First-principles data

hexagonal delafossite YCuO2 (+0.5% biaxial strain in the (0001) plane) was studied in GGA-PBEsol (remark: without LO-TO splitting), where its highest phonon wavenumber at q = 0 (without LO–TO splitting) equals 729 cm⁻¹.
Within DSH, monoclinic Cd2MnI5Cl (Cm, monoclinic) (+3% uniaxial strain along [100], other dimensions held) is found to have a maximum site-projected spin moment of 4.705 μ_B.
MgHgTe2 (Pmn21) (at 4 GPa) was studied in PET-MAD-S 1.6 (machine-learned potential), where its V/N equals 31.7 Å^3/atom.
trigonal Rh3Ag2Sb (P-3m1, trigonal) (+2.4% biaxial strain in the (0001) plane, other dimensions held) was studied in rMS-RPBEl, where its density of electronic states g(E) within roughly 0.2 eV on either side of the Fermi level equals 0.963 states/eV per atom.
Within HSE, orthorhombic ordered In0.25Ga0.5Al0.25As (Amm2, orthorhombic) is found to have a calculated E_gap of 1.21 eV.
Within HSE, orthorhombic ordered Ga0.2Al0.8P0.2As0.8 (Imm2, orthorhombic) (at 3 GPa) is found to have a V/N of 21.6 Å^3/atom.
tetragonal GeS2 (I-42d, tetragonal) (+1.2% biaxial strain in the (110) plane) was studied in rev-vdW-DF2 (remark: doubtful: it relaxed to a cell whose proportions differ from the given one's by over 8%), where its lowest Γ-point phonon frequency excluding acoustic modes (imaginary reported as negative) equals 92.37 cm⁻¹.
Within PET-OMat-S (machine-learned potential), rhombohedral Hf2ZnN (R-3m, rhombohedral) (remark: without LO-TO splitting) is found to have a highest phonon wavenumber at q = 0 (without LO–TO splitting) of 524 cm⁻¹.
tetragonal SrLaPd2 (P4/mmm, tetragonal) was studied in r2SCAN+SOC, where its V/N equals 25.4 Å^3/atom.
Within r2SCAN+D3(BJ), triclinic CsVOBrCl3 (P1, triclinic) (-2% biaxial strain in the (100) plane) (remark: doubtful) is found to have an average high-frequency dielectric constant of 3.358 and a zero-frequency electronic refractive index (directional average) of 1.832.
SrNiAgZn2 (Cmcm) was studied in r²SCAN, where its mass density equals 6.502 g/cm3, its nearest-neighbor distance averaged over all atoms equals 2.624 angstrom, its lattice parameter a equals 6.281 angstrom, its lattice parameter b equals 10.28 angstrom, its lattice parameter c equals 6.092 angstrom and its average nearest-neighbor distance at the 5-coordinate Ag site equals 2.653 angstrom.
Zn4SSeTe2 (P3m1) was studied in GGA-PBEsol, where its heat of formation equals -0.52 eV/atom.
cubic Ta (Im-3m, cubic) (-0.5% biaxial strain in the (111) plane) was studied in r²SCAN, where its V/N equals 18.0 Å^3/atom. Experimentally, unstrained Ta (Im-3m) has a volume of 18.01 Å³/atom (diffraction).
tetragonal Ru2PtPd (P4/mmm, tetragonal) was studied in GGA-PBEsol, where its lowest Γ-point phonon frequency excluding acoustic modes (imaginary reported as negative) equals 126.6 cm⁻¹.
Within vdW-DF2, monoclinic Sc3BiSe4Te2 (Cm, monoclinic) is found to have a heat of formation of -1.24 eV/atom.
marcasite FeS2 (Pnnm, orthorhombic) (-0.75% biaxial strain in the (001) plane) was studied in r²SCAN, where its longest S–X distance (X = first-shell neighbor) equals 2.243 angstrom and its out-of-plane strain normal to (001) equals 0.350 %.
Within SevenNet-l3i5 (machine-learned potential), trigonal GaSiSb (P-3m1, trigonal) is found to have a c44 of 18.10 GPa, a Poisson's ratio (Hill) of 0.325, a HV (empirical estimate) of 3.046 GPa, a longitudinal wave speed cL in a polycrystal of 4.063 km s⁻¹, a vt (polycrystal) of 2.071 km s⁻¹ and a Debye temperature from elastic wave velocities of 233.7 K.
Within GGA-PBEsol, orthorhombic Li2AgAuHfS4 (I222, orthorhombic) is found to have a directionally averaged hole effective mass (harmonic mean) of 0.738 m_e, a shear modulus (VRH average) of 17.16 GPa, a polycrystalline Young's modulus (Hill) of 44.23 GPa, a Poisson's ratio (Hill) of 0.289 and a longitudinal wave speed cL in a polycrystal of 3.262 km s⁻¹.
Within GGA-PBEsol, BeCdGeS3O (P1) (-1% biaxial strain in the (010) plane) is found to have an εs of 10.1.
Within HSE, hexagonal Co3Ni (P-6m2, hexagonal) (remark: doubtful: the cells may be in different spin or electronic states, so their differences needn't come from the stated change) is found to have a density of electronic states g(E) within roughly 0.4 eV on either side of the Fermi level of 0.449 states/eV per atom, a spin polarization around the Fermi energy of -54.49 % and a maximum site-projected spin moment of 2.086 μ_B.
Within SCAN+rVV10, rhombohedral GeSbS3 (R3m, rhombohedral) is found to have a V/N of 21.8 Å^3/atom.
tetragonal TaIrGa5 (P4/mmm, tetragonal) was studied in r²SCAN, where its mass density equals 10.49 g/cm3, its nearest-neighbor distance averaged over all atoms equals 2.598 angstrom, its lattice parameter a equals 4.212 angstrom, its lattice parameter c equals 6.438 angstrom and its average nearest-neighbor distance at the 14-coordinate Ta site equals 2.907 angstrom.
Within GGA-PBEsol, cubic KPbIrH6 (F-43m, cubic) is found to have a lowest Γ-point phonon frequency excluding acoustic modes (imaginary reported as negative) of 52.61 cm⁻¹, an average high-frequency dielectric constant of 5.564, a zero-frequency electronic refractive index (directional average) of 2.359 and a Δn (ne − no) of 0.000.
Within GGA-PBEsol, tetragonal SrCaLa2Pt (P4/mmm, tetragonal) is found to have a lowest Γ-point phonon frequency excluding acoustic modes (imaginary reported as negative) of 45.28 cm⁻¹, a basal-plane ρe-ph at 300 K of 76.09 μΩ-cm, a 300 K lattice-scattering resistivity along c of 92.58 μΩ-cm, a dimensionless electron–phonon coupling λel-ph of 0.562 and a mean free path le of conduction electrons at 300 K of 3.182 nm.
tetragonal Ba2TlSbO6 (I4/m, tetragonal) (at 12 GPa) was studied in PET-OMAD-S (machine-learned potential), where its V/N equals 13.7 Å^3/atom.
Within HSE, Ag2GeCdCl6 (R3) is found to have a mass density of 4.115 g/cm3, a nearest-neighbor distance averaged over all atoms of 2.623 angstrom, a lattice parameter a of 6.849 angstrom, a lattice parameter c of 18.28 angstrom and an average nearest-neighbor distance at the 6-coordinate Ge site of 2.689 angstrom.
Within DFT-LDA, monoclinic MgIn2Cl4 (C2/m, monoclinic) is found to have a lowest Γ-point phonon frequency excluding acoustic modes (imaginary reported as negative) of 38.68 cm⁻¹.
tetragonal LaCuOTe (P4/nmm, tetragonal) was studied in GGA-PBEsol, where its V/N equals 19.6 Å^3/atom.
Within r²SCAN, PdSi2 (I4/mcm) is found to have a heat of formation of -0.01 eV/atom.
Within r²SCAN, Mg2Pb2SnS5 (R3m) (at 4 GPa) is found to have a calculated E_gap of 0.27 eV.
Within GGA-PBEsol, cubic KNaBaSn (F-43m, cubic) is found to have a directionally averaged hole effective mass (harmonic mean) of 0.469 m_e, a shear modulus (VRH average) of 10.59 GPa, a polycrystalline Young's modulus (Hill) of 26.86 GPa, a c11 of 30.72 GPa and a c12 of 13.59 GPa.
orthorhombic Sc2TiN (Immm, orthorhombic) was studied in GGA-PBEsol, where its density of electronic states g(E) within roughly 0.2 eV on either side of the Fermi level equals 0.844 states/eV per atom, its average electron speed at the Fermi level equals 2.345 10⁵ m/s, its shear modulus (VRH average) equals 51.96 GPa, its polycrystalline Young's modulus (Hill) equals 133.7 GPa, its Poisson's ratio (Hill) equals 0.286 and its longitudinal wave speed cL in a polycrystal equals 6.736 km s⁻¹.